Calculated properties

formula & symmetry & method & volume [Å³/atom] & measured \\
\hline
rhombohedral Bi2Se3 & R-3m & r²SCAN+rVV10 & 29 & volume 28.38 Å³/atom (diffraction) \\
tetragonal LiMn2P2 & I4/mmm & PBEsol & 13 & - \\
hexagonal GdZrTl & P63/mmc & PBE & 26 & - \\
FeHfCl6 & R-3 & r²SCAN+rVV10 & 23 & FeHfCl6 (P-31c): volume 25.10 Å³/atom (diffraction) \\
tetragonal TiNbCu & P4/nmm & r2SCAN & 15 & - \\
monoclinic Na3RhF6 & C2/m & r2SCAN & 14 & - \\
orthorhombic Sr3PtPb & Pnma & r2SCAN & 37 & - \\
Th5Si2C & C2/c & r2SCAN & 25 & - \\
monoclinic RbMgZrF7 & P21/m & r2SCAN & 13 & - \\
Li3AgF6 & R-3 & r2SCAN & 11 & - \\
cubic Sc3Ni3Al4 & Im-3m & r2SCAN & 16 & - \\
monoclinic thorium oxyfluoride (ThOF2) & P21/m & r2SCAN & 16 & - \\
tetragonal BaBe2P2 & I4/mmm & r²SCAN+rVV10 & 18 & - \\
K5Ag3F12 & P-1 & r2SCAN & 17 & - \\
orthorhombic Rb2SiAs2 & Ibam & r2SCAN & 32 & - \\
monoclinic thorium triselenide (ThSe3) & P21/m & r²SCAN+rVV10 & 29 & - \\